First-principles data

| compound | space group | case | observed | method | remark | result |
|---|---|---|---|---|---|---|
| WTi2ReS8 | P-6m2 | -0.8% biaxial strain in the (0001) plane | - | DFT-PBE | doubtful: the cells may be in different spin or electronic states, so their differences needn't come from the stated change | maximum spin magnetic moment on a single atom 0.000 μ_B |
| ZrWSe2S2 | P3m1 | - | - | PBE+D3(BJ) | - | mass density 6.675 g/cm³; average distance from each atom to its closest neighbor 2.527 Å; lattice parameter a 3.395 Å; lattice parameter c 12.39 Å; mean distance between the zirconium site and the 6 closest atoms 2.590 Å |
| SnGeSi2O8 | P2/m | (001) biaxial strain, ε = +1.5% | - | rigid-ion Morse (force field) | - | volume 9.6 A^3/atom |
| W3TiS4Te4 | Pm | - | - | r2SCAN+D3(BJ) | - | mass density 7.701 g/cm³; average distance from each atom to its closest neighbor 2.516 Å; lattice parameter a 6.141 Å; b-axis length 3.281 Å; lattice parameter c 13.25 Å; lattice parameter β (conventional cell) 91.05 ° |
| CoPd3Ni2 | Amm2 | - | - | DFT-PBEsol | - | volume 12.7 A^3/atom |
| RhIr2 intermetallic | P-3m1 | - | - | DFT-PBE | - | computed band-gap energy 0.00 eV |
| zirconium carbide (ZrC) | P6_3/mmc | - | ZrC (Fm-3m): volume 12.98 Å³/atom (298 K, diffraction) | r2SCAN+rVV10 | - | volume 13.0 A^3/atom |
| AlGaHfMoO8 | Cm | (010) biaxial strain, ε = -2.4% | - | GLLB-SC | doubtful | electron band mass 2.25 m₀ |